DFT results

1. orthorhombic platinum silicide (Pnma), +2% biaxial strain in the (001) plane, other dimensions held: PET-OMAD-S (machine-learned potential) (remark: without LO-TO splitting) ω_max(Γ) 398 cm-1
2. wurtzite silicon carbide, -1.5% biaxial strain in the (0001) plane: DFT-LDA (remark: without LO-TO splitting) ω_max(Γ) 866 cm-1 [measured: unstrained SiC (3-layer polytype, F-43m): highest zone-centre phonon = 795 cm⁻¹ (Raman)]
3. W3Re7 (P3m1): MACE-MPA-0 (machine-learned potential) (remark: without LO-TO splitting) ω_max(Γ) 157 cm-1
4. cubic BN (boron nitride) (F4̄3m): GGA-PBE (remark: without LO-TO splitting) ω_max(Γ) 1026 cm-1 [measured: highest zone-centre phonon = 1056 cm⁻¹ (zinc blende (cubic), Raman scattering)]